## C15 NaPt2 (space group Fd-3m)
r²SCAN results
average volume per atom: 17.6 A^3/atom
experiment: volume = 17.45 Å³/atom (diffraction)

## Ba2Ni2I (space group P-6m2)
r²SCAN results
average volume per atom: 30.4 A^3/atom

## Sc3C (space group No. 166)
r²SCAN results
average volume per atom: 20.0 A^3/atom

## Cd3In2S6 (space group No. 8)
r2SCAN+rVV10 results
average volume per atom: 25.6 A^3/atom

## Mg5Pd2 (space group No. 194)
r²SCAN results
average volume per atom: 18.9 A^3/atom
experiment: volume = 18.86 Å³/atom (diffraction)

## CuAlGeSe4 (space group I-4)
r²SCAN results
average volume per atom: 23.4 A^3/atom

## Fe5CoGa2 (space group No. 55)
r²SCAN results
average volume per atom: 12.1 A^3/atom

## SrGeOSe2 (space group No. 19)
r2SCAN+rVV10 results
average volume per atom: 24.1 A^3/atom

## Hf2ReMn3 (space group No. 194)
r²SCAN results
average volume per atom: 15.7 A^3/atom

## Au4SiO4 (space group P42/n)
r²SCAN results
average volume per atom: 14.8 A^3/atom

## MgRhSn2 (space group No. 136)
r²SCAN results
average volume per atom: 22.4 A^3/atom

## Zr3Ir (space group No. 121)
r²SCAN results
average volume per atom: 20.8 A^3/atom
experiment: volume = 20.59 Å³/atom (diffraction)